Simulation summary

Calculations on Sr2CaRu3O9 (Cmmm) with DFT (LDA) yield a volume per atom of 11 Å3/atom. Calculations on monoclinic ordered Ge0.75Si0.25 (C2/m) (+1.6% (100) biaxial strain) with rev-vdW-DF2 yield a volume per atom of 24 Å3/atom. In experiments on ScP (Fm-3m) at ambient pressure, the volume is 18.74 Å³/atom (diffraction). Calculations on rock-salt scandium phosphide (Fm-3m) (at 16 GPa) with DFT-PBEsol yield a volume per atom of 16 Å3/atom. With DFT-PBEsol, we obtain for orthorhombic ordered Cd0.25Zn0.75 (Pmm2) (+0.8% uniaxial deformation along [010]) (remark: doubtful: it relaxed to a cell whose proportions differ from the given one's by over 8%) a volume per atom of 15 Å3/atom.